Calculated properties

crystal & space group & system & method & result & expt. \\
\hline
PbC$_6$Cl$_2$ & R$\bar{3}$m & - & r2SCAN+rVV10 & rigidity modulus 42 GPa; modulus of elasticity 104 GPa & - \\
rutile TiO$_2$ & - & no spin & GGA-PBE & computed energy gap 1.86 eV & TiO2 (rutile, P42/mnm): band gap 3.0 eV (bulk) \\
Rb$_2$In$_3$ & I4/mmm & - & HSE & computed min. direct gap 0.50 eV & - \\
Na5Y2Te4Cl3 & P3m1 & - & r²SCAN & ΔH$_f$ -1.77 eV atom⁻¹ & - \\
B2 MnZn & - & - & r²SCAN & energy gain of noncollinear order over the lowest collinear state 65.4 meV per magnetic atom; non-collinear energy gain ΔE at fixed cell and atomic positions 58.8 meV per magnetic atom; energy gain of noncoplanar order over the lowest coplanar or collinear state 0.0 meV per magnetic atom; energy lowering from the trial's own spin structure to the most stable one found, whether collinear or non-collinear 65.4 meV per magnetic atom; spin-spin angle θ$_{ij}$ of the nearest noncollinear pair 104 °; net magnetic moment per magnetic atom with unconstrained spin directions 2.29 μ_B & - \\
Rb$_2$Fe$_3$Te$_4$ & Ibam & - & r2SCAN+rVV10 & maximum local magnetic moment 3.28 μ_B; saturation magnetization 0.00 T; lowest energy among non-FM spin configurations, referenced to FM -145 meV per magnetic atom & - \\
KNa$_2$VO$_4$ & Pmn2$_1$ & gap: HSE06 & the Bethe-Salpeter equation (on r2SCAN's bands, from HSE06's gap) & first optically allowed excitonic transition energy (using the HSE06 bandgap) 2.85 eV & - \\
NaTiO$_2$ & I4$_1$/amd & - & r²SCAN & ΔH$_f$ -2.58 eV atom⁻¹ & - \\
RbFe$_2$Br$_7$ & C2 & - & r2SCAN with spin-orbit coupling in second variation & magnetic anisotropy energy density K calculated with the r²SCAN functional 0.04 MJ/m³; r2SCAN MAE per magnetic atom 0.043 meV; orbital moment m$_L$ of the most magnetic atom calculated with r²SCAN 0.057 μ_B & - \\
NaCaFe$_4$P$_4$ & P4/mmm & - & r2SCAN+rVV10 & maximum local magnetic moment 1.51 μ_B; saturation magnetization 0.00 T; magnitude of the spin polarisation of the Fermi-level density of states 0.0 %; lowest energy among non-FM spin configurations, referenced to FM -41 meV per magnetic atom & - \\
SeO$_2$ & Pbcm & - & r2SCAN+rVV10 & rigidity modulus 21.1 GPa; modulus of elasticity 51.7 GPa & - \\
Cs$_2$TlYI$_6$ & Fm$\bar{3}$m & - & HSE06, on the structure from HSEsol & optical dielectric constant ε$_∞$ calculated with HSE06 3.59 & - \\
Ba2NdFeO5 & P21/c & temperature: 1600 & PET-OMat, by heating in classical dynamics & temperature of the first symmetry change of the time-averaged structure in molecular dynamics with a universal interatomic potential 850 K & - \\
CaGa$_2$ & Imma & - & r²SCAN & rigidity modulus 37 GPa; modulus of elasticity 91 GPa & - \\
Cu2FeS2Cl & I-4m2 & - & r²SCAN & maximum local magnetic moment 3.38 μ_B; saturation magnetization 0.00 T; lowest energy among non-FM spin configurations, referenced to FM -357 meV per magnetic atom & - \\
LiPt2In & I4/mmm & - & r²SCAN & ΔH$_f$ -0.69 eV atom⁻¹ & - \\
Ti$_4$MoAl$_5$ & P4/m & - & r²SCAN & theoretical density 4.44 g/cm3; atomisation energy per atom 4.64 eV atom⁻¹; DOS(E$_F$) 0.63 per eV per atom & - \\
hexagonal ReB$_2$ & - & - & GGA-PBE & bulk modulus 339 GPa & bulk modulus 383 GPa (hexagonal ReB2 type, 295 K, resonant ultrasound spectroscopy) \\
Li2BaAs2 & I4/mmm & - & GGA-PBE & ΔH$_f$ -0.88 eV atom⁻¹ & - \\
NaBePO4 & I-4 & - & HSE & computed min. direct gap 7.89 eV; theoretical density 2.68 g/cm3; E$_{hull}$ (compound itself excluded from the hull) -70 meV atom⁻¹ & NaBePO4 (beryllonite, P21/c): density 2.81 g/cm³ \\
Be$_3$As$_2$ & Ia$\bar{3}$ & - & r2SCAN+rVV10 & average volume per atom 14.8 Å³/atom & - \\
Cs$_5$CoCl$_4$F$_4$ & P4/mmm & - & r2SCAN+U & theoretical density 4.18 g/cm3; E$_{hull}$ (compound itself excluded from the hull) 6 meV atom⁻¹ & - \\
Li$_2$CrO$_3$ & P$\bar{1}$ & - & r2SCANh & E$_g$ (r2SCANh) 2.70 eV; E$_g$,dir − E$_g$ (r2SCANh) 0.00 eV & - \\
CsAgCu$_2$Te$_2$ & P$\bar{1}$ & - & HSE06 with spin-orbit coupling & computed energy gap 1.15 eV & - \\